Cd$_2$ZnSeTe$_2$ in Cmc2$_1$, #36, (100)-oriented surface, 19.8 Å film by hybrid DFT (HSE06) → theoretical smallest valence-to-conduction band gap at the same k-point 2.046 eV
NbCuSe2 in P63mc, (11-20) surface, 3.5 Å film by hybrid DFT (HSE06) (remark: doubtful) → theoretical smallest valence-to-conduction band gap at the same k-point 0.328 eV
chalcopyrite CuGaSe$_2$, (110)-oriented surface, 5.9 Å film by rSCAN → theoretical smallest valence-to-conduction band gap at the same k-point 1.079 eV [experimental value: bulk CuGaSe2 (chalcopyrite, I-42d): band gap 1.71 eV]
KAuSe in Cmcm, #63 by HSE12s → theoretical smallest valence-to-conduction band gap at the same k-point 2.991 eV
InSb$_2$Se in P$\bar{1}$, #2, (100)-oriented surface, 8.0 Å film by DFT (LDA) → theoretical smallest valence-to-conduction band gap at the same k-point 0.596 eV
α-quartz SiO2 in P3221, (0001) surface, 5.5 Å film by HSE06@PBE → theoretical smallest valence-to-conduction band gap at the same k-point 5.616 eV [experimental value: bulk SiO2 (P42/mnm): optical gap 8.75 eV (single crystal, 290 K, optical absorption threshold)]
CsSrBiBr$_6$ in P312, #149 by HISS → theoretical smallest valence-to-conduction band gap at the same k-point 4.826 eV
Mg$_2$Cd$_3$SeTe$_4$ in R3m, #160 by HSE12 → theoretical smallest valence-to-conduction band gap at the same k-point 1.739 eV
ScOCl in Pmmn, #59, two-dimensional crystal, 2 layers by rVV10 → theoretical smallest valence-to-conduction band gap at the same k-point 4.183 eV
Ga4SeS3 in C2/m, sheet, 1 layer by PBEsol+D3(BJ) → theoretical smallest valence-to-conduction band gap at the same k-point 2.314 eV
CaBi$_2$O$_4$ in Fdd2, #43, (110)-oriented surface, 8.2 Å film by BEEF-vdW → theoretical smallest valence-to-conduction band gap at the same k-point 1.978 eV
ZrTeSe$_4$ in C2/m, #12 by HSE06+D3 → theoretical smallest valence-to-conduction band gap at the same k-point 1.043 eV
CdO in I4/mcm, #140, (100)-oriented surface, 7.6 Å film by hybrid DFT (HSE06) → theoretical smallest valence-to-conduction band gap at the same k-point 2.452 eV [experimental value: bulk CdO (Fm-3m): smallest direct gap 2.28 eV]
Ca2BiF in P21/c, (001) surface, 6.9 Å film by GW (G0W0 from r²SCAN) → theoretical smallest valence-to-conduction band gap at the same k-point 2.387 eV
HfWS$_4$ in P2$_1$, #4, (100)-oriented surface, 11.3 Å film by hybrid DFT (HSE06) (remark: doubtful: the gap is so narrow that the bands may be crossed or inverted) → theoretical smallest valence-to-conduction band gap at the same k-point 0.124 eV
CuIrS$_2$ in P2$_1$/m, #11, (010)-oriented surface, 12.5 Å film by HSE12 → theoretical smallest valence-to-conduction band gap at the same k-point 1.462 eV
Pb$_5$SnS$_6$ in C2/m, #12, (010)-oriented surface, 12.5 Å film by DFT (PBEsol) → theoretical smallest valence-to-conduction band gap at the same k-point 0.740 eV
FrTlCl$_3$ in Fm$\bar{3}$m, #225, (110)-oriented surface, 11.7 Å film by r²SCAN+D4 → theoretical smallest valence-to-conduction band gap at the same k-point 1.149 eV
MgSbSe$_2$I in C2/m, #12, (100)-oriented surface, 6.6 Å film by HSEsol → theoretical smallest valence-to-conduction band gap at the same k-point 1.548 eV
CoAsTe in P2$_1$3, #198, (001)-oriented surface, 11.8 Å film by HISS → theoretical smallest valence-to-conduction band gap at the same k-point 1.255 eV
MgLa$_2$SnO$_6$ in R$\bar{3}$, #148 by hybrid DFT (HSE06) → theoretical smallest valence-to-conduction band gap at the same k-point 6.180 eV
Ga$_4$NP$_2$As in Cm, #8, (010)-oriented surface, 7.4 Å film by DFT (r2SCAN) → theoretical smallest valence-to-conduction band gap at the same k-point 1.785 eV
CdCN$_2$ in I$\bar{4}$2d, #122 by hybrid DFT (HSE06) → theoretical smallest valence-to-conduction band gap at the same k-point 4.206 eV
LiN3 in R-3m, (11-20) surface, 8.1 Å film by hybrid DFT (HSE06) → theoretical smallest valence-to-conduction band gap at the same k-point 4.992 eV